First-principles data

DFT (r2SCAN) run on thallium chlorate (space group R3m, No. 160) finished: electronic part of the relative permittivity (ε_el) = 3.23, ε_ion = 12.4, index of refraction = 1.80, linear birefringence = 0.132, R (below E_g) = 0.081, high-frequency polarizability α_∞ = 8.70 Å³ per formula unit
r²SCAN+rVV10 and r²SCAN run on Hg2BeTe3 (space group Cmc2_1, No. 36) finished: elastic tensor component C44 = 16.1 GPa, elastic tensor component C55 = 15.9 GPa, elastic tensor component C66 = 18.6 GPa
r²SCAN+U run on Li2BaMnV2O8 (space group P-3), at 600 K finished: frequency ω at which the normalized cumulative κ_L of 100 nm grains reaches 50% = 64 1/cm, frequency ω at which the normalized cumulative κ_L of 100 nm grains reaches 90% = 354 1/cm
DFT (r2SCAN) run on YCuS2 (space group P2_12_12_1, No. 19) finished: ∂P_a/∂T at constant strain at 300 K = 2.6 MPa/K, ∂P_b/∂T at constant strain at 300 K = 4.0 MPa/K, c-axis thermal pressure coefficient at 300 K = 3.8 MPa/K
r²SCAN+rVV10 run on ScNbS4 (space group C2/m, No. 12) (remark: has imaginary modes) finished: lowest phonon frequency ω_min (imaginary shown as negative) = -159 1/cm
r²SCAN + spin-orbit coupling run on Sc2Pt3Si2 (space group Pbam, No. 55) (remark: The undoped crystal's own electrons and holes change the coefficient by 10 μV/K or more up to 10²¹ per cm³ at 300 K, up to 10²¹ at 600 K and up to 10²¹ at 900 K, and the second set's often at heavier doping and lower temperature too. Those values hang on the overlap, and on giving electrons and holes the same relaxation time. HSE06 gives these bands no gap) finished: intrinsic σ/τ at 300 K = 68 ×10¹⁸ per Ω m s, intrinsic σ/τ at 600 K = 69 ×10¹⁸ per Ω m s, intrinsic σ/τ at 900 K = 70 ×10¹⁸ per Ω m s
r²SCAN+rVV10 run on copper sulfate (space group P2_1/m, No. 11), at 300 K finished: median velocity of phonons carrying heat along the worst-conducting direction = 1.5 km/s, τ_median of heat carriers along the axis of smallest κ = 7.3 ps
DFT (r2SCAN) run on half-Heusler ZrNiSn (space group F-43m) finished: highest phonon frequency ω_max = 256 1/cm, maximum longitudinal phonon frequency at the Gamma point = 256 1/cm, centroid of the phonon DOS = 175 1/cm, Debye temperature Θ_D based on the mean phonon frequency ⟨ω⟩ = 336 K, maximum phonon gap = 0 1/cm, ZPE = 32.6 meV per atom [expt.: Debye temperature 398 K (from elastic constants, speeds of sound)]
DFT (r2SCAN) run on RuGe4P4 (space group P1, No. 1) (remark: signs depend on the cell's orientation) finished: piezoelectric constant d11 = 1.5 pC/N, piezoelectric constant d12 = 0.0 pC/N, piezoelectric constant d13 = -0.7 pC/N, piezoelectric constant d14 = 0.6 pC/N, piezoelectric constant d15 = 0.2 pC/N, piezoelectric constant d16 = -0.5 pC/N
DFT (r2SCAN) run on CaP2N4 (space group Cc, No. 9), at 300 K finished: κ_L along a in a single 100 nm grain = 4.5 W m-1 K-1, b-axis lattice thermal conductivity of a single 100 nm grain = 3.9 W m-1 K-1, c-axis lattice thermal conductivity of a single 100 nm grain = 5.8 W m-1 K-1
DFT (r2SCAN) run on ordered Cr2Se1.5S1.5 (space group R3, No. 146), at 300 K finished: median mean free path of heat carriers = 63 nm, median group speed of heat-conducting phonon modes = 2.8 km/s, median phonon lifetime (heat-carrying modes) = 21 ps
DFT (r2SCAN) run on ZrVP (space group Pnma) finished: median phonon energy weighted by contribution to the resistivity at 77 K = 22 meV
DFT (r2SCAN) run on tetragonal lithium metaborate finished: B–O nearest-neighbor distance = 1.48 angstrom, Li–O nearest-neighbor distance = 1.95 angstrom
DFT (r2SCAN) run on CaZnSi2N4 (space group I-4, No. 82), at 300 K finished: frequency ω at which the normalized cumulative κ_L of 100 nm grains reaches 50% = 95 1/cm, frequency ω at which the normalized cumulative κ_L of 100 nm grains reaches 90% = 407 1/cm
DFT (r2SCAN) run on Ba2Zr6O13 (space group C2/m) (remark: has imaginary modes; without LO-TO splitting) finished: highest-frequency Γ mode without LO–TO splitting = 754 1/cm
DFT (r2SCAN) run on ordered ZnSn0.5Si0.5As2 (space group I-4, No. 82) finished: longitudinal e_max = 0.09 C m⁻², maximum longitudinal piezoelectric coefficient d_33* = 0.9 pC/N, maximum shear piezoelectric coefficient d = 2.3 pC/N, absolute value of the hydrostatic piezoelectric modulus d_h = 0.0 pC/N, maximum longitudinal piezoelectric voltage coefficient = 6.8 mV m/N, maximum piezoelectric coupling k² for the thickness mode = 0.0 %
r²SCAN+rVV10 and r²SCAN run on HgIn2Se4 (space group I-4) finished: frequency of the most intense IR-active phonon = 195 1/cm, intensity of the strongest IR band = 467 km/mol, IR intensity summed over all modes = 1253 km/mol, maximum polar-mode LO frequency ω_LO = 231 1/cm
r²SCAN + spin-orbit coupling run on SrYCuSe3 (space group Cmcm, No. 63), conduction electrons finished: maximum power factor divided by relaxation time at 300 K = 4.0 ×10¹⁰ W/(m K² s), maximum power factor divided by relaxation time at 600 K = 11 ×10¹⁰ W/(m K² s), maximum power factor divided by relaxation time at 900 K = 20 ×10¹⁰ W/(m K² s)
hybrid DFT (HSE06) run on TbS2 (space group P21/c), electrons finished: Seebeck coefficient (1e+18 cm⁻³ doping, 600 K) = -452 uV/K, Seebeck coefficient (1e+19 cm⁻³ doping, 600 K) = -258 uV/K, Seebeck coefficient (1e+20 cm⁻³ doping, 600 K) = -96 uV/K
r²SCAN + spin-orbit coupling run on ordered Cd0.5Zn0.5Te (space group Cm, No. 8), conduction electrons finished: Seebeck coefficient (1e+18 cm⁻³ doping, 300 K) = -213 uV/K, Seebeck coefficient (1e+19 cm⁻³ doping, 300 K) = -71 uV/K, Seebeck coefficient (1e+20 cm⁻³ doping, 300 K) = -26 uV/K
DFT (r2SCAN) run on VRhSn (space group F-43m, No. 216) (remark: signs depend on the cell's orientation) finished: bare electronic contribution to r41 = -1.47 pm/V
r²SCAN + spin-orbit coupling run on Hf2ZrPd4Sb4 (space group I-42m) (remark: The undoped crystal's own electrons and holes change the coefficient by 10 μV/K or more up to 10¹⁹ per cm³ at 900 K, and the second set's often at heavier doping and lower temperature too. Those values hang on the gap, and on giving electrons and holes the same relaxation time. HSE06 gives these bands a gap of 0.93 eV) finished: intrinsic Seebeck coefficient at 600 K = 46 uV/K, intrinsic Seebeck coefficient at 900 K = 9 uV/K
r²SCAN+U run on hexagonal elpasolite Cs2NaCrF6, at 300 K finished: lattice contribution to the thermal conductivity parallel to a = 1.3 W m-1 K-1, lattice contribution to the b-axis thermal conductivity = 1.3 W m-1 K-1, κ_L along c = 1.1 W m-1 K-1
DFT (r2SCAN) run on half-Heusler ErNiSb (space group F-43m) finished: highest phonon frequency ω_max = 195 1/cm, maximum longitudinal phonon frequency at the Gamma point = 194 1/cm, centroid of the phonon DOS = 141 1/cm, Debye temperature Θ_D based on the mean phonon frequency ⟨ω⟩ = 271 K, maximum phonon gap = 0 1/cm, ZPE = 26.2 meV per atom